Relaxed structures from a DFT study of Re on As's site in As2Te3 (C2/m)

They can include metastable forms and reference structures, such as a clean host or a free molecule. Learned potentials proposed many of the starting structures, and made any amorphous part.

A periodic cell (As19ReTe30, charge +3, net moment 1 μB), relaxed in HSE06:
50
Lattice="-0.8559 0 9.9521 7.3066 -10.0542 0.0239 7.3066 10.0542 0.0239" pbc="T T T"
Te 5.429 -1.946 0.197
Te 5.423 1.935 0.196
Te 5.334 6.111 0.335
Te 5.334 -6.1 0.371
Te 12.617 0.008 0.428
As 10.105 -3.843 1.364
As 10.092 0.027 1.4
As 10.108 3.892 1.365
As 3.02 -2.18 1.471
As 3.059 2.078 1.592
Te 7.258 -0.002 2.478
Te 7.339 4.061 2.631
Te 7.396 -4.095 2.685
Te 7.619 8.035 2.828
Te 7.658 -8.064 2.863
Te 3.624 -4.068 3.392
Te 10.712 -1.978 3.443
Te 10.695 2.023 3.419
Te 3.774 -0.036 3.452
Te 3.724 4.04 3.51
As 8.179 -1.982 4.074
As 8.154 1.99 4.054
As 8.515 -6.039 4.338
As 1.328 -0.033 4.345
As 8.445 5.995 4.278
As 5.09 2.17 5.497
As 5.236 -2.12 5.664
As 5.278 6.107 5.75
As 5.366 -6.08 5.803
As 12.698 0.016 5.82
Te 10.101 -3.997 6.645
Te 10.203 0.026 6.554
Te 10.169 4.014 6.62
Te 2.773 1.902 6.746
Te 2.826 -1.93 6.76
Te 5.95 0.009 7.131
Te 6.24 4.039 7.061
Te 6.288 -4.047 7.224
Te 6.28 8.068 7.316
Te 6.314 -8.07 7.353
Re 3.621 0.005 8.532
As 3.558 -4.198 8.556
As 10.913 -1.903 8.562
As 10.909 1.919 8.574
As 3.513 4.206 8.57
Te 8.369 -1.993 9.589
Te 8.369 1.989 9.563
Te 1.363 0.026 9.743
Te 8.402 6.058 9.654
Te 8.413 -6.072 9.758

A periodic cell (As19ReTe30, charge +2), relaxed in HSE06 with forces of up to 0.13 eV/Å left:
50
Lattice="-0.8559 0 9.9521 7.3066 -10.0542 0.0239 7.3066 10.0542 0.0239" pbc="T T T"
Te 5.405 -1.947 0.219
Te 5.369 1.899 0.163
Te 5.321 6.116 0.348
Te 5.333 -6.079 0.392
Te 12.622 0.031 0.452
As 10.082 -3.823 1.343
As 2.978 -2.162 1.424
As 10.093 3.932 1.364
As 10.115 0.056 1.454
As 2.998 1.91 1.486
Te 7.294 0.006 2.53
Te 7.334 4.048 2.613
Te 7.453 -4.138 2.774
Te 7.568 8.043 2.808
Te 7.591 -8.082 2.946
Te 3.595 -4.059 3.323
Te 3.77 -0.049 3.393
Te 10.722 2.066 3.422
Te 10.75 -1.936 3.474
Te 3.843 4.062 3.587
As 8.229 -1.981 4.125
As 8.194 2.021 4.079
As 8.431 6.012 4.236
As 1.339 -0.062 4.328
As 8.581 -6.106 4.398
As 4.962 2.413 5.363
As 5.365 -2.221 5.631
As 5.405 -6.128 5.817
As 5.21 6.186 5.751
As 12.709 0.025 5.858
Te 10.208 0.05 6.586
Te 10.192 4.026 6.618
Te 10.047 -3.946 6.688
Te 2.937 -1.936 6.713
Te 2.754 1.917 6.718
Te 6.193 4.124 7.019
Te 6.327 -4.113 7.241
Te 6.005 -0.144 7.153
Te 6.334 -8.077 7.4
Te 6.263 8.08 7.357
Re 3.724 -0.077 8.435
As 3.564 -4.223 8.548
As 10.895 -1.908 8.569
As 10.897 1.903 8.605
As 3.498 4.21 8.583
Te 8.334 -1.953 9.609
Te 1.395 0.047 9.639
Te 8.361 1.963 9.571
Te 8.386 6.039 9.585
Te 8.394 -6.02 9.76

A periodic cell (As19ReTe30, charge +2, net moment 2 μB), relaxed in HSE06:
50
Lattice="-0.8559 0 9.9521 7.3066 -10.0542 0.0239 7.3066 10.0542 0.0239" pbc="T T T"
Te 5.383 -1.971 0.217
Te 5.438 1.922 0.156
Te 5.326 6.102 0.328
Te 5.331 -6.074 0.401
Te 12.63 0.024 0.469
As 10.083 -3.832 1.307
As 2.952 -2.143 1.419
As 10.103 3.942 1.372
As 10.107 0.048 1.457
As 3.055 1.905 1.492
Te 7.304 -0.012 2.54
Te 7.338 4.047 2.627
Te 7.453 -4.123 2.759
Te 7.544 8.046 2.809
Te 7.685 -8.056 2.873
Te 3.602 -4.059 3.334
Te 3.756 -0.084 3.373
Te 10.707 2.06 3.439
Te 10.761 -1.939 3.481
Te 3.812 4.043 3.571
As 8.243 -1.984 4.124
As 8.18 2.003 4.088
As 8.446 6.015 4.236
As 1.312 -0.062 4.303
As 8.584 -6.089 4.403
As 4.981 2.385 5.37
As 5.315 -2.213 5.715
As 5.41 -6.13 5.847
As 5.212 6.196 5.753
As 12.715 0.03 5.861
Te 10.22 0.057 6.591
Te 10.213 3.979 6.614
Te 10.062 -3.923 6.681
Te 2.861 -1.982 6.688
Te 2.741 1.931 6.677
Te 6.191 4.11 7.012
Te 6.005 -0.107 7.128
Te 6.311 -4.116 7.301
Te 6.342 -8.087 7.404
Te 6.267 8.083 7.354
Re 3.667 -0.034 8.426
As 3.566 -4.197 8.56
As 10.903 -1.902 8.582
As 10.903 1.932 8.619
As 3.531 4.191 8.559
Te 8.344 -1.941 9.606
Te 8.367 1.97 9.581
Te 8.376 6.017 9.581
Te 8.413 -6.013 9.746
Te 1.316 0.047 9.666

A periodic cell (As19ReTe30, charge +1, net moment 3 μB), relaxed in HSE06 with forces of up to 0.16 eV/Å left:
50
Lattice="-0.8559 0 9.9521 7.3066 -10.0542 0.0239 7.3066 10.0542 0.0239" pbc="T T T"
Te 5.403 -1.942 0.237
Te 5.401 1.944 0.233
Te 5.358 -6.079 0.36
Te 12.639 -0.001 0.434
Te 5.359 6.08 0.358
As 10.144 -3.922 1.363
As 10.143 3.925 1.365
As 2.979 -2.065 1.481
As 10.151 0.003 1.456
As 2.98 2.071 1.479
Te 7.325 0.001 2.551
Te 7.403 -4.079 2.663
Te 7.404 4.079 2.667
Te 7.584 -8.044 2.827
Te 7.586 8.042 2.828
Te 3.698 -4.047 3.431
Te 3.73 -0.002 3.427
Te 3.696 4.045 3.43
Te 10.765 -2.002 3.453
Te 10.767 1.999 3.452
As 8.249 -2 4.092
As 8.251 1.998 4.092
As 8.521 -6.032 4.283
As 1.277 0 4.285
As 8.523 6.03 4.285
As 5.147 -2.138 5.579
As 5.147 2.138 5.578
As 5.3 -6.085 5.785
As 12.642 0.002 5.83
As 5.3 6.087 5.783
Te 10.136 -3.993 6.643
Te 10.173 0 6.622
Te 10.139 3.993 6.646
Te 2.775 -1.944 6.71
Te 2.774 1.942 6.708
Te 5.95 0.001 7.094
Te 6.261 -4.024 7.154
Te 6.26 4.025 7.152
Te 6.28 -8.063 7.313
Te 6.279 8.064 7.312
Re 3.625 -0.001 8.476
As 3.583 -4.14 8.573
As 10.896 -1.948 8.582
As 10.897 1.951 8.582
As 3.583 4.146 8.57
Te 8.385 -1.993 9.616
Te 8.385 1.992 9.616
Te 8.419 -6.037 9.671
Te 1.276 -0.002 9.701
Te 8.418 6.034 9.671

A periodic cell (As19ReTe30, net moment 2 μB), relaxed in HSE06 with forces of up to 0.17 eV/Å left:
50
Lattice="-0.8559 0 9.9521 7.3066 -10.0542 0.0239 7.3066 10.0542 0.0239" pbc="T T T"
Te 5.327 -1.908 0.227
Te 5.394 1.925 0.221
Te 5.369 -6.056 0.372
Te 5.378 6.047 0.376
Te 12.677 -0.022 0.455
As 10.175 -3.988 1.398
As 2.946 2.05 1.419
As 10.154 3.916 1.395
As 2.916 -1.981 1.494
As 10.194 -0.032 1.463
Te 7.36 -0.007 2.595
Te 7.409 -4.058 2.653
Te 7.451 4.083 2.722
Te 7.561 -8.043 2.811
Te 7.546 8.048 2.893
Te 3.721 0.012 3.423
Te 3.675 4.064 3.377
Te 3.783 -4.066 3.519
Te 10.806 -2.025 3.455
Te 10.81 1.973 3.466
As 8.293 -2.015 4.107
As 8.298 1.989 4.133
As 8.518 -6.029 4.251
As 1.265 0.022 4.287
As 8.588 6.045 4.32
As 5.089 -2.176 5.492
As 5.285 2.15 5.564
As 5.249 -6.061 5.776
As 5.355 6.096 5.817
As 12.676 0.002 5.878
Te 10.181 -3.994 6.643
Te 10.205 -0.008 6.648
Te 2.762 -1.932 6.696
Te 2.887 1.926 6.683
Te 10.107 3.965 6.687
Te 6.233 -3.997 7.114
Te 5.937 0.024 7.085
Te 6.309 4.032 7.192
Te 6.29 -8.03 7.325
Te 6.321 8.06 7.37
Re 3.633 0.011 8.431
As 3.57 -4.104 8.621
As 10.904 -1.969 8.616
As 10.919 1.978 8.587
As 3.618 4.1 8.554
Te 8.427 -6.047 9.627
Te 8.396 -1.991 9.613
Te 8.414 1.995 9.648
Te 1.278 -0.04 9.69
Te 8.397 6.03 9.709

A periodic cell (As19ReTe30, charge -1, net moment 1 μB), relaxed in HSE06 with forces of up to 0.26 eV/Å left:
50
Lattice="-0.8559 0 9.9521 7.3066 -10.0542 0.0239 7.3066 10.0542 0.0239" pbc="T T T"
Te 5.441 1.769 0.047
Te 5.44 -2.018 0.181
Te 5.395 6.006 0.285
Te 5.363 -6.089 0.399
Te 12.608 -0.045 0.367
As 3.057 1.861 1.311
As 10.238 -4.114 1.379
As 3.001 -2.024 1.397
As 10.119 -0.033 1.41
As 10.181 4.029 1.547
Te 7.521 -4.123 2.721
Te 7.456 -0.065 2.741
Te 7.5 4.061 2.727
Te 7.632 -8.112 2.766
Te 7.567 8.061 2.836
Te 3.81 3.999 3.33
Te 3.746 -4.059 3.418
Te 10.921 -2.039 3.387
Te 3.819 -0.08 3.39
Te 10.908 1.975 3.472
As 8.649 -6.119 4.216
As 8.47 -2.102 4.206
As 1.362 -0.033 4.249
As 8.411 1.99 4.18
As 8.604 6.076 4.28
As 5.504 2.282 5.589
As 5.005 6.149 5.618
As 12.413 0.071 5.733
As 5.204 -5.978 5.802
As 4.861 -1.621 6.315
Te 3.098 1.792 6.591
Te 9.91 -4.063 6.669
Te 9.988 0.008 6.658
Te 10.047 3.997 6.675
Te 2.34 -2.087 6.843
Te 6.247 4.295 7.091
Te 6.056 8.086 7.148
Te 6.172 -8.063 7.231
Te 6.139 -4.002 7.298
Te 6.425 0.476 7.296
Re 3.909 -0.269 8.179
As 3.616 4.001 8.495
As 10.796 -1.988 8.554
As 10.803 1.976 8.621
As 3.573 -4.207 8.655
Te 1.507 -0.08 9.49
Te 8.466 -6.153 9.629
Te 8.329 -2.049 9.686
Te 8.337 2.041 9.735
Te 8.37 5.963 9.765

A periodic cell (As19ReTe30, charge -2), relaxed in HSE06:
50
Lattice="-0.8559 0 9.9521 7.3066 -10.0542 0.0239 7.3066 10.0542 0.0239" pbc="T T T"
Te 5.45 1.759 0.023
Te 5.436 -2.004 0.133
Te 5.368 6.024 0.274
Te 5.368 -6.099 0.401
Te 12.586 -0.06 0.353
As 10.213 -4.113 1.345
As 3.005 -2.06 1.348
As 3.08 1.829 1.331
As 10.104 -0.031 1.416
As 10.197 4.042 1.547
Te 7.691 -8.126 2.814
Te 7.537 -4.132 2.789
Te 7.479 -0.041 2.809
Te 7.532 4.072 2.769
Te 7.603 8.052 2.911
Te 3.844 4.017 3.324
Te 3.791 -4.063 3.411
Te 10.947 -2.037 3.365
Te 3.87 -0.081 3.4
Te 10.938 1.973 3.461
As 8.693 -6.136 4.24
As 8.52 -2.109 4.245
As 8.45 2.007 4.218
As 1.429 -0.059 4.309
As 8.662 6.081 4.323
As 5.457 2.307 5.538
As 4.933 6.161 5.6
As 12.359 0.053 5.731
As 5.196 -6.004 5.786
As 4.833 -1.542 6.314
Te 3.064 1.815 6.576
Te 9.841 -4.057 6.663
Te 9.934 0.01 6.657
Te 10.032 3.991 6.663
Te 2.301 -2.105 6.814
Te 6.211 4.307 7.038
Te 5.999 8.068 7.15
Te 6.148 -8.09 7.209
Te 6.147 -4.061 7.278
Te 6.403 0.544 7.284
Re 3.914 -0.227 8.128
As 3.601 3.947 8.495
As 3.625 -4.193 8.624
As 10.754 -2.001 8.552
As 10.796 2.006 8.635
Te 1.518 -0.088 9.477
Te 8.459 -6.186 9.636
Te 8.28 -2.043 9.71
Te 8.393 5.971 9.743
Te 8.34 2.061 9.75

A periodic cell (As19ReTe30, charge +2, net moment 2 μB), relaxed in HSE06:
50
Lattice="-0.8559 0 9.9521 7.3066 -10.0542 0.0239 7.3066 10.0542 0.0239" pbc="T T T"
Te 5.428 -1.952 0.214
Te 5.418 1.941 0.221
Te 5.378 -6.091 0.361
Te 5.363 6.093 0.371
Te 12.654 0.004 0.457
As 10.137 -3.863 1.377
As 10.133 0.04 1.431
As 10.164 3.93 1.385
As 3.019 -2.101 1.497
As 3.014 2.101 1.52
Te 7.301 -0.002 2.515
Te 7.395 -4.077 2.665
Te 7.397 4.063 2.66
Te 7.622 8.027 2.828
Te 7.617 -8.058 2.85
Te 3.699 -4.077 3.423
Te 3.763 -0.015 3.43
Te 10.748 -2.02 3.457
Te 10.747 1.974 3.471
Te 3.699 4.03 3.455
As 8.215 -1.993 4.084
As 8.21 1.978 4.087
As 8.513 -6.032 4.309
As 1.309 -0.015 4.315
As 8.523 6.011 4.289
As 5.136 2.145 5.548
As 5.18 -2.12 5.61
As 5.34 -6.09 5.807
As 12.711 -0.002 5.846
As 5.325 6.102 5.787
Te 10.219 -0.017 6.587
Te 10.166 3.97 6.644
Te 10.151 -3.984 6.653
Te 2.799 -1.944 6.74
Te 2.778 1.925 6.728
Te 5.944 0.007 7.111
Te 6.268 4.027 7.125
Te 6.281 -4.025 7.187
Te 6.328 -8.066 7.35
Te 6.323 8.063 7.348
Re 3.615 0.023 8.507
As 3.608 -4.148 8.56
As 10.928 -1.91 8.589
As 10.939 1.956 8.588
As 3.566 4.194 8.583
Te 8.397 -1.988 9.604
Te 8.41 1.997 9.607
Te 8.422 -6.054 9.693
Te 1.316 -0.018 9.725
Te 8.444 6.025 9.693

A periodic cell (As19ReTe30, charge +4), relaxed in HSE06:
50
Lattice="-0.8559 0 9.9521 7.3066 -10.0542 0.0239 7.3066 10.0542 0.0239" pbc="T T T"
Te 5.515 -1.911 0.204
Te 5.47 1.953 0.184
Te 5.358 6.156 0.344
Te 5.346 -6.148 0.364
Te 12.617 -0.003 0.408
As 10.15 -3.82 1.383
As 10.067 -0.016 1.371
As 2.976 2.379 1.404
As 10.14 3.795 1.391
As 2.971 -2.357 1.493
Te 7.235 -0.005 2.452
Te 7.337 4.065 2.646
Te 7.344 -4.088 2.662
Te 7.815 -8.081 2.92
Te 7.878 8.058 2.89
Te 3.661 4.067 3.43
Te 3.653 -4.115 3.473
Te 10.662 -2.005 3.472
Te 10.672 2.003 3.451
Te 3.982 -0.015 3.589
As 8.119 -1.991 4.062
As 8.13 1.983 4.059
As 8.478 -5.967 4.362
As 8.455 5.928 4.358
As 1.56 0.025 4.532
As 5.103 -1.964 5.523
As 5.108 1.984 5.548
As 5.354 6.077 5.747
As 5.364 -6.064 5.774
As 12.699 0.013 5.777
Te 10.197 0.019 6.519
Te 10.142 -4.02 6.598
Te 10.143 4.051 6.651
Te 2.798 -1.894 6.821
Te 2.779 1.896 6.798
Te 6.254 -4.043 7.17
Te 5.97 0.005 7.153
Te 6.217 4.047 7.176
Te 6.302 -8.078 7.315
Te 6.305 8.086 7.294
As 3.593 -4.235 8.542
As 10.937 -1.891 8.547
As 3.619 4.242 8.493
As 10.925 1.874 8.555
Re 3.665 -0.04 8.669
Te 8.381 -5.992 9.649
Te 8.385 -1.991 9.56
Te 8.374 1.956 9.566
Te 8.381 6.036 9.685
Te 1.468 -0.004 9.862

A periodic cell (As19ReTe30, charge +3, net moment 1 μB), relaxed in DD-RSH-CAM:
50
Lattice="-0.8559 0 9.9521 7.3066 -10.0542 0.0239 7.3066 10.0542 0.0239" pbc="T T T"
Te 5.443 -1.967 0.204
Te 5.45 1.958 0.186
Te 5.365 6.132 0.334
Te 5.352 -6.122 0.372
Te 12.617 0.015 0.43
As 10.112 -3.863 1.353
As 10.071 0.026 1.391
As 10.106 3.907 1.363
As 3.006 -2.163 1.483
As 3.064 2.085 1.58
Te 7.248 -0.007 2.488
Te 7.329 4.065 2.618
Te 7.383 -4.098 2.672
Te 7.63 8.046 2.843
Te 7.691 -8.068 2.87
Te 3.639 -4.101 3.406
Te 10.678 2.001 3.429
Te 10.7 -1.969 3.453
Te 3.812 -0.042 3.474
Te 3.739 4.068 3.514
As 8.153 -1.987 4.089
As 8.128 1.99 4.069
As 8.446 5.995 4.306
As 8.519 -6.033 4.373
As 1.345 -0.031 4.373
As 5.06 2.164 5.498
As 5.199 -2.116 5.646
As 5.283 6.106 5.735
As 5.374 -6.084 5.789
As 12.719 0.019 5.808
Te 10.207 0.025 6.533
Te 10.1 -3.958 6.611
Te 10.17 3.983 6.591
Te 2.723 1.937 6.74
Te 2.776 -1.963 6.75
Te 5.938 0.01 7.114
Te 6.226 4.03 7.083
Te 6.279 -4.036 7.229
Te 6.282 8.074 7.328
Te 6.307 -8.069 7.37
As 10.916 -1.912 8.547
Re 3.603 0 8.504
As 3.613 -4.179 8.56
As 10.902 1.94 8.556
As 3.59 4.184 8.561
Te 8.353 -2.013 9.581
Te 8.345 1.997 9.552
Te 8.412 6.059 9.661
Te 8.436 -6.087 9.75
Te 1.345 0.022 9.784

A periodic cell (As19ReTe30, charge +2), relaxed in DD-RSH-CAM:
50
Lattice="-0.8559 0 9.9521 7.3066 -10.0542 0.0239 7.3066 10.0542 0.0239" pbc="T T T"
Te 5.423 -1.936 0.202
Te 5.378 1.904 0.168
Te 5.356 -6.07 0.383
Te 5.331 6.103 0.354
Te 12.641 0.02 0.455
As 10.073 -3.82 1.358
As 2.971 -2.138 1.428
As 10.115 0.052 1.448
As 10.095 3.943 1.365
As 2.979 1.939 1.514
Te 7.278 0.008 2.518
Te 7.34 4.05 2.604
Te 7.43 -4.126 2.743
Te 7.591 8.039 2.822
Te 7.604 -8.064 2.934
Te 3.619 -4.054 3.339
Te 3.779 -0.042 3.419
Te 10.724 2.065 3.435
Te 10.733 -1.952 3.488
Te 3.852 4.052 3.573
As 8.191 -1.978 4.13
As 8.181 2.016 4.084
As 8.443 6.002 4.266
As 8.586 -6.08 4.4
As 1.331 -0.048 4.356
As 4.983 2.347 5.377
As 5.354 -2.19 5.615
As 5.229 6.139 5.736
As 5.406 -6.118 5.794
As 12.724 0.012 5.832
Te 10.217 0.041 6.565
Te 10.19 4.016 6.617
Te 10.053 -3.963 6.672
Te 2.911 -1.936 6.709
Te 2.74 1.903 6.723
Te 6.193 4.074 7.049
Te 5.981 -0.099 7.123
Te 6.321 -4.094 7.243
Te 6.272 8.055 7.347
Te 6.333 -8.077 7.389
Re 3.7 -0.059 8.437
As 3.583 -4.188 8.544
As 10.912 -1.917 8.559
As 10.911 1.917 8.596
As 3.507 4.188 8.592
Te 8.335 -1.955 9.604
Te 8.355 1.97 9.569
Te 8.376 6.046 9.588
Te 1.366 0.045 9.665
Te 8.369 -6.031 9.771

A periodic cell (As19ReTe30, charge +2, net moment 2 μB), relaxed in DD-RSH-CAM:
50
Lattice="-0.8559 0 9.9521 7.3066 -10.0542 0.0239 7.3066 10.0542 0.0239" pbc="T T T"
Te 5.403 -1.967 0.215
Te 5.443 1.928 0.171
Te 5.338 6.103 0.34
Te 5.354 -6.088 0.387
Te 12.644 0.02 0.47
As 10.07 -3.828 1.316
As 2.945 -2.128 1.438
As 10.098 0.054 1.44
As 10.108 3.947 1.373
As 3.024 1.953 1.519
Te 7.284 -0.006 2.52
Te 7.34 4.056 2.618
Te 7.427 -4.105 2.727
Te 7.57 8.041 2.82
Te 7.688 -8.052 2.88
Te 3.636 -4.079 3.35
Te 3.778 -0.071 3.398
Te 10.746 -1.959 3.48
Te 10.7 2.032 3.463
Te 3.814 4.049 3.557
As 8.208 -1.982 4.121
As 8.158 2 4.093
As 1.322 -0.054 4.336
As 8.468 6.009 4.264
As 8.586 -6.067 4.407
As 4.993 2.312 5.382
As 5.286 -2.175 5.685
As 5.22 6.154 5.74
As 5.417 -6.116 5.829
As 12.745 0.017 5.838
Te 10.236 0.033 6.556
Te 10.213 3.968 6.604
Te 10.061 -3.937 6.678
Te 2.826 -1.981 6.692
Te 2.715 1.933 6.678
Te 6.186 4.069 7.04
Te 5.986 -0.051 7.106
Te 6.307 -4.084 7.294
Te 6.348 -8.084 7.403
Te 6.279 8.06 7.35
Re 3.648 -0.016 8.437
As 3.596 -4.175 8.555
As 10.917 -1.905 8.571
As 10.92 1.941 8.598
As 3.55 4.177 8.571
Te 8.336 -1.941 9.584
Te 8.363 1.977 9.565
Te 8.379 6.016 9.601
Te 8.394 -6.03 9.749
Te 1.292 0.041 9.693

A periodic cell (As19ReTe30, charge +1, net moment 3 μB), relaxed in DD-RSH-CAM:
50
Lattice="-0.8559 0 9.9521 7.3066 -10.0542 0.0239 7.3066 10.0542 0.0239" pbc="T T T"
Te 5.398 -1.929 0.195
Te 5.397 1.93 0.191
Te 5.384 -6.071 0.367
Te 5.387 6.072 0.365
Te 12.681 0 0.466
As 10.145 -3.91 1.375
As 10.141 3.911 1.373
As 2.954 -2.072 1.47
As 10.161 0.002 1.458
As 2.955 2.076 1.468
Te 7.325 -0.001 2.531
Te 7.408 -4.077 2.661
Te 7.404 4.078 2.662
Te 7.628 -8.045 2.865
Te 7.628 8.043 2.864
Te 3.8 -0.002 3.417
Te 3.74 -4.074 3.458
Te 10.765 -1.995 3.483
Te 10.765 1.993 3.481
Te 3.741 4.072 3.459
As 8.233 -1.997 4.104
As 8.233 1.995 4.102
As 8.555 -6.028 4.328
As 1.348 -0.001 4.337
As 8.554 6.025 4.326
As 5.049 -2.135 5.496
As 5.05 2.137 5.495
As 5.28 -6.086 5.767
As 5.28 6.089 5.765
As 12.713 0.002 5.851
Te 10.223 0 6.611
Te 10.114 -3.961 6.658
Te 2.692 -1.959 6.692
Te 2.693 1.958 6.692
Te 10.115 3.963 6.661
Te 6.217 -3.999 7.107
Te 5.897 0.002 7.053
Te 6.217 4.001 7.105
Te 6.308 -8.036 7.345
Te 6.309 8.039 7.343
Re 3.582 -0.001 8.441
As 3.599 -4.151 8.566
As 10.934 -1.94 8.586
As 10.934 1.941 8.587
As 3.6 4.156 8.565
Te 8.39 -1.98 9.607
Te 8.388 1.975 9.605
Te 8.4 -6.025 9.681
Te 1.255 0 9.734
Te 8.398 6.022 9.679

A periodic cell (As19ReTe30, net moment 2 μB), relaxed in DD-RSH-CAM:
50
Lattice="-0.8559 0 9.9521 7.3066 -10.0542 0.0239 7.3066 10.0542 0.0239" pbc="T T T"
Te 5.349 -1.909 0.247
Te 5.412 1.929 0.234
Te 5.38 -6.053 0.38
Te 5.392 6.049 0.379
Te 12.68 -0.016 0.46
As 10.163 -3.985 1.398
As 2.937 2.04 1.431
As 10.143 3.922 1.397
As 2.91 -1.994 1.504
As 10.173 -0.023 1.468
Te 7.406 -4.061 2.644
Te 7.35 -0.011 2.587
Te 7.439 4.087 2.704
Te 7.56 -8.038 2.811
Te 7.549 8.041 2.874
Te 3.717 0.008 3.431
Te 3.692 4.06 3.383
Te 3.787 -4.057 3.491
Te 10.814 -2.028 3.462
Te 10.801 1.985 3.479
As 8.288 -2.019 4.116
As 8.271 1.991 4.142
As 8.522 -6.031 4.275
As 1.248 0.018 4.299
As 8.583 6.04 4.332
As 5.115 -2.169 5.506
As 5.289 2.158 5.549
As 5.268 -6.064 5.772
As 5.361 6.096 5.806
As 12.672 0.004 5.86
Te 10.174 -3.997 6.634
Te 10.193 -0.008 6.634
Te 2.754 -1.935 6.682
Te 2.878 1.918 6.682
Te 10.108 3.975 6.672
Te 6.246 -4.001 7.14
Te 5.952 0.028 7.07
Te 6.314 4.032 7.204
Te 6.293 -8.032 7.33
Te 6.322 8.064 7.367
Re 3.658 0.002 8.432
As 3.576 -4.097 8.607
As 10.913 -1.971 8.609
As 10.926 1.975 8.593
As 3.622 4.099 8.55
Te 8.415 -6.046 9.624
Te 8.386 -1.994 9.62
Te 8.398 1.989 9.645
Te 1.276 -0.041 9.68
Te 8.381 6.031 9.7

A periodic cell (As19ReTe30, charge -1, net moment 1 μB), relaxed in DD-RSH-CAM with forces of up to 0.12 eV/Å left:
50
Lattice="-0.8559 0 9.9521 7.3066 -10.0542 0.0239 7.3066 10.0542 0.0239" pbc="T T T"
Te 5.456 1.774 0.037
Te 5.433 -2.01 0.181
Te 5.416 6 0.246
Te 12.626 -0.051 0.335
Te 5.387 -6.093 0.388
As 10.233 -4.101 1.348
As 3.066 1.868 1.346
As 2.986 -2.027 1.42
As 10.105 -0.023 1.399
As 10.18 4.034 1.56
Te 7.689 -8.138 2.82
Te 7.575 -4.131 2.777
Te 7.506 -0.071 2.793
Te 7.527 4.068 2.774
Te 7.617 8.07 2.908
Te 3.888 3.987 3.345
Te 3.801 -4.06 3.431
Te 11.02 -2.041 3.376
Te 3.901 -0.094 3.392
Te 10.963 1.985 3.47
As 8.457 1.994 4.228
As 8.718 -6.136 4.267
As 8.574 -2.121 4.258
As 1.451 -0.037 4.323
As 8.667 6.078 4.358
As 5.454 2.267 5.523
As 4.88 6.137 5.528
As 5.097 -5.948 5.728
As 12.327 0.072 5.669
As 4.852 -1.596 6.296
Te 3.045 1.796 6.563
Te 9.805 -4.058 6.667
Te 9.91 0.014 6.661
Te 9.957 4 6.69
Te 2.275 -2.069 6.877
Te 6.197 4.286 7.032
Te 5.993 8.061 7.067
Te 6.106 -8.05 7.166
Te 6.101 -3.993 7.261
Te 6.411 0.456 7.282
Re 3.899 -0.242 8.168
As 10.804 -1.982 8.52
As 3.635 3.993 8.48
As 10.831 1.977 8.615
As 3.565 -4.191 8.651
Te 1.514 -0.081 9.504
Te 8.452 -6.164 9.65
Te 8.308 -2.063 9.707
Te 8.318 2.033 9.745
Te 8.352 5.966 9.777

A periodic cell (As19ReTe30, charge -2), relaxed in DD-RSH-CAM with forces of up to 0.21 eV/Å left:
50
Lattice="-0.8559 0 9.9521 7.3066 -10.0542 0.0239 7.3066 10.0542 0.0239" pbc="T T T"
Te 5.482 1.765 0.034
Te 5.438 -1.998 0.142
Te 12.594 -0.059 0.345
Te 5.372 6.02 0.255
Te 5.379 -6.108 0.401
As 10.195 -4.099 1.335
As 3.086 1.835 1.343
As 2.995 -2.056 1.369
As 10.089 -0.017 1.418
As 10.181 4.037 1.547
Te 7.72 -8.131 2.821
Te 7.55 -4.139 2.801
Te 7.488 -0.044 2.824
Te 7.531 4.084 2.769
Te 7.623 8.054 2.927
Te 3.883 4.004 3.337
Te 3.809 -4.062 3.415
Te 10.988 -2.033 3.368
Te 3.892 -0.092 3.407
Te 10.946 1.984 3.462
As 8.441 2.015 4.238
As 8.713 -6.143 4.272
As 8.554 -2.121 4.271
As 1.448 -0.069 4.359
As 8.68 6.085 4.367
As 5.455 2.298 5.491
As 4.886 6.15 5.552
As 12.331 0.053 5.689
As 5.171 -5.978 5.751
As 4.842 -1.544 6.319
Te 9.905 0.015 6.649
Te 3.061 1.801 6.57
Te 9.797 -4.061 6.663
Te 10.005 4.001 6.665
Te 2.266 -2.08 6.83
Te 6.194 4.299 7.017
Te 5.978 8.06 7.121
Te 6.124 -8.086 7.188
Te 6.15 -4.039 7.272
Te 6.4 0.52 7.275
Re 3.915 -0.217 8.147
As 10.768 -1.997 8.531
As 3.618 3.937 8.488
As 3.634 -4.196 8.639
As 10.808 1.996 8.62
Te 1.507 -0.095 9.48
Te 8.455 -6.188 9.64
Te 8.271 -2.049 9.714
Te 8.321 2.058 9.738
Te 8.39 5.979 9.733

A periodic cell (As19ReTe30, charge +2, net moment 2 μB), relaxed in DD-RSH-CAM:
50
Lattice="-0.8559 0 9.9521 7.3066 -10.0542 0.0239 7.3066 10.0542 0.0239" pbc="T T T"
Te 5.44 -1.952 0.218
Te 5.435 1.941 0.215
Te 5.388 -6.09 0.367
Te 5.38 6.096 0.365
Te 12.668 0.002 0.469
As 10.133 -3.879 1.368
As 10.125 0.026 1.43
As 10.15 3.923 1.381
As 2.993 -2.091 1.499
As 3.005 2.081 1.523
Te 7.291 -0.001 2.504
Te 7.392 4.067 2.649
Te 7.394 -4.082 2.661
Te 7.628 8.027 2.837
Te 7.63 -8.049 2.853
Te 3.709 -4.079 3.428
Te 3.774 -0.018 3.436
Te 10.737 -2.003 3.482
Te 10.734 1.986 3.486
Te 3.729 4.052 3.465
As 8.19 -1.992 4.098
As 8.186 1.985 4.099
As 8.533 -6.032 4.334
As 1.308 -0.012 4.335
As 8.526 6.011 4.316
As 5.118 2.156 5.528
As 5.175 -2.128 5.589
As 5.351 -6.09 5.799
As 12.736 0 5.832
As 5.322 6.1 5.784
Te 10.233 -0.005 6.564
Te 10.165 3.965 6.64
Te 10.142 -3.971 6.651
Te 2.781 -1.948 6.729
Te 2.756 1.933 6.724
Te 5.946 0.008 7.095
Te 6.261 4.018 7.138
Te 6.283 -4.024 7.193
Te 6.339 -8.067 7.36
Te 6.33 8.062 7.355
Re 3.623 0 8.495
As 3.616 -4.149 8.56
As 10.944 -1.922 8.58
As 10.947 1.949 8.584
As 3.594 4.173 8.573
Te 8.39 -1.983 9.595
Te 8.395 1.99 9.592
Te 8.415 -6.043 9.703
Te 1.295 -0.002 9.73
Te 8.422 6.023 9.686
